Calculated properties

zinc-blende AlAs [F-43m], (110) surface, 14.1 Å film by r2SCAN → E_vac − E_CBM 4.48 eV; vs lab value: AlAs (F-43m): electron affinity = 3.5 eV (300 K)
Na₂ReI₆ [R3̄, No. 148], two-dimensional (2D) nanosheet, 2 ML by PBE0@PBE → largest single-site spin moment (m_max) 2.186 Bohr magnetons
1T-HfS2 [P-3m1], sheet, 1 layer by LDA (remark: doubtful: it includes the strain energy of another functional's geometry) → E_f -1.65 eV/atom
PtSeTe [P3m1, No. 156] by vdW-DF2 → electronic density of states near the Fermi level (within about 0.4 eV) 0.310 states/eV per atom
AgCu₃O₂ [R3̄m, No. 166], Hg_Ag, 1/4 substitution by PBE → ⟨d⟩ from the doped site to its 2 NNs 2.689 Å, relative change in volume per atom 3.212 %
(001)-oriented PbWS₄ surface [I4₁/a, No. 88], thickness t = 15.5 Å by PBEsol0 → E_vac − E_CBM 4.90 eV
(100)-oriented SrAg₂AlSb surface [I4mm, No. 107], thickness t = 4.4 Å by PBE (remark: doubtful) → electronic density of states near the Fermi level (within about 0.2 eV) 0.349 states/eV per atom
(110)-oriented rock-salt ScN surface [Fm3̄m, No. 225], thickness t = 7.9 Å by PBEsol → surface energy γ 3.05 J/m2
Hg4ZnSeTe4 [R3m], (11-20) surface, 6.7 Å film by r2SCAN → calculated minimum direct band gap 1.135 eV
Li2TaNbO6 [R3], neutral Nb-on-Ta antisite, 40-atom cell by HSE06@PBE → calculated max. energy gap near EF 5.474 eV, calculated occupied-unoccupied gap 5.474 eV
Cd₃F₂Cl₄ [I4/mmm, No. 139] by PBE+D3 → effective mass of electrons 0.33 mₑ
AlIn₂GaN₄ [P4̄2m, No. 111] by PBE+D3 → mixing energy relative to AlIn₃N₄ and AlGa₃N₄ in the P4̄3m structure 23.03 meV/atom
Na2Sb4O11 [R-3c], neutral Na vacancy, 34-atom cell, from the pure elements by r2SCAN → defect formation enthalpy ΔHf 5.76 eV
Nb5Ge3 [Fmmm], neutral Nb vacancy (4-fold site), 32-atom cell, Nb-rich by LDA → defect formation enthalpy ΔHf 2.07 eV
(112̄0)-oriented BaSrGa₃Al surface [P3m1, No. 156], thickness t = 4.4 Å by PBEsol → average nearest-neighbor distance 2.736 Å, slab thickness d between the centres of the outermost atoms 2.520 Å, minimum interatomic distance 2.409 Å
(110)-oriented chalcopyrite CuGaSe₂ surface, thickness t = 4.0 Å by PBE+D3 → calculated band gap Eg 1.67 eV; vs lab value: bulk CuGaSe2 (chalcopyrite, I-42d): band gap = 1.68 eV (300 K)
GeSi2O6 [C2], neutral Li interstitial, 36-atom cell, from the pure elements by PBE → defect formation enthalpy ΔHf -0.08 eV
In [I4/mmm], (101) surface, 13.5 Å film by PBEsol (remark: doubtful) → electronic density of states near the Fermi level (within about 0.2 eV) 0.419 states/eV per atom
Mo4Se3Te5 [Pm], In substituting for Mo (site 4 of 4), 25% In by PBE+D3(BJ) → a-axis length 6.190 Å, lattice parameter b 3.383 Å, c lattice constant 13.43 Å, ⟨d⟩ from the doped site to its 8 NNs 2.953 Å, relative change in volume per atom 4.231 %
Se₅S₄ [P1, No. 1] by PBEsol+D3 (remark: doubtful: it includes the strain energy of another functional's geometry) → enthalpy of mixing ΔH_mix with respect to pure P3121 selenium and P3121 sulfur 62.03 meV/atom
Ti3Co2PdGe3 [Amm2] by LDA (remark: doubtful: it includes the strain energy of another functional's geometry) → E_f -0.70 eV/atom
(100)-oriented orthorhombic NiGe surface [Pnma, No. 62], thickness t = 5.3 Å by PBEsol (remark: doubtful: it includes the strain energy of another functional's geometry) → surface energy γ 1.99 J/m2
Ag₃Sb [Pmm2, No. 25] by revTPSS → electronic density of states near the Fermi level (within about 0.4 eV) 0.286 states/eV per atom
Si₈C₇N [P4̄m2, No. 115], well-separated dopants by PBEsol+D3 (remark: doubtful: it includes the strain energy of another functional's geometry) → pair interaction energy (negative = attractive) 0.305 eV
GdYN2 [P4/mmm] by LDA → electronic density of states near the Fermi level (within about 0.2 eV) 0.043 states/eV per atom, near-EF spin polarization 54.10 %, largest single-site spin moment (m_max) 6.892 Bohr magnetons
Cu₂Bi₂Al₂S₃Cl₈ [P6₃/m, No. 176], two-dimensional (2D) nanosheet, 2 ML by HSE06 → E_vac − E_CBM 4.72 eV
MnP-type NiSi [Pnma], (100) surface, 10.3 Å film by PBEsol (remark: doubtful: it includes the strain energy of another functional's geometry) → surface energy γ 2.42 J/m2
CuPt-ordered In₂PAs, neutral Pᵢ, 28-atom simulation cell by PBE+D4 → net μ_spin per cell 0.929 Bohr magnetons, largest single-site spin moment (m_max) 0.340 Bohr magnetons
(100)-oriented Mg₂Hg surface [Pnma, No. 62], thickness t = 12.2 Å by PBE (remark: doubtful: it includes the strain energy of another functional's geometry) → surface energy γ 0.61 J/m2
orthorhombic SnSe [Pnma, No. 62], neutral V_Se, Se-rich environment, 32 atoms per supercell by r2SCAN+rVV10 (remark: doubtful: it includes the strain energy of another functional's geometry) → defect formation enthalpy ΔHf 2.60 eV
Zr4CN3 [C2/m] by PBEsol → E_f -1.74 eV/atom
TiO₂ [Pnma, No. 62] by Buckingham (force field) (remark: doubtful: it relaxed to a cell whose proportions differ from the given one's by over 8%) → volume per atom 17.2 Å3/atom; vs lab value: TiO2 (P42/mnm): volume = 10.39 Å³/atom (diffraction)